Formula	Space group	Case	Theory	Remark	V/N [Å³/atom]	observed
2H-BaNiO3	P63/mmc	-	r2SCAN+rVV10	-	13	volume 13.20 Å³/atom (diffraction)
MgCo$_{3}$Mn$_{6}$O$_{16}$	P3m1	-	HSE06 hybrid DFT	not the ground state	10	-
Cs$_{3}$K$_{2}$AgSb$_{2}$	R$\bar{3}$m	biaxial ε$_{∥}$ = -4.5%, (0001) plane	OFR2	-	37	-
Y2ScCu2AgO6	C2	-	r2SCAN meta-GGA	-	15	-
HgZnTe$_{2}$	I$\bar{4}$2d	at p = 4.5 GPa	HISS	-	29	-
InGa$_{4}$P$_{3}$As$_{2}$	R3m	-	DFT (PBEsol)	-	22	-
SrMg$_{4}$S$_{5}$	C2/m	-	DFT (PBEsol)	-	19	-
NbRuBi	F-43m	-	optB88-vdW	-	21	-
Sr$_{3}$GeO$_{5}$	P$\bar{4}$3m	at p = 20 GPa	r2SCAN+D3(BJ)	-	14	-
CaZrPt$_{2}$Sn	I$\bar{4}$m2	-	DFT (PBEsol)	-	22	-
Ta$_{2}$W$_{4}$Nb	R$\bar{3}$m	-	r2SCAN meta-GGA	-	17	-
Sr4PbTe5	I4/m	-	mBEEF	-	38	-